Formula & Space group & System & Theory & Result & experiment \\
\hline
stannite Cu2ZnGeSe4 & I-42m & - & PET-OMAD-S (machine-learned potential) & bulk modulus K 67 GPa & - \\
zincblende CdTe & - & +1% biaxial strain in the (001) plane & Stillinger-Weber (force field) & atomic volume 34 Å^3/atom & unstrained CdTe (F-43m): volume 34.01 Å³/atom (diffraction) \\